Benchmark for GdPt2In (P63/mmc)

### Lattice constant c
| source | value | notes |
|---|---|---|
| DFT-PBEsol | 8.942 Å | calculated |
| experiment | 8.993 Å | X-ray diffraction |

### Lattice constant a
| source | value | notes |
|---|---|---|
| DFT-PBEsol | 4.545 Å | calculated |
| experiment | 4.551 Å | X-ray diffraction |